Computed values

Compound	Space group	Method	Average volume per atom [Å^3/atom]	experimental value
Al3InPAs2Sb	Pmm2	MACE-MPA-0 (machine-learned potential)	25.5	-
Na2LiCo3O6	C2/m	PET-OMAD-S (machine-learned potential)	8.9	-
WC-type NbN	-	PBE	10.9	volume 10.44 Å³/atom (diffraction)
V3BiSb	R-3m	r2SCAN	18.3	-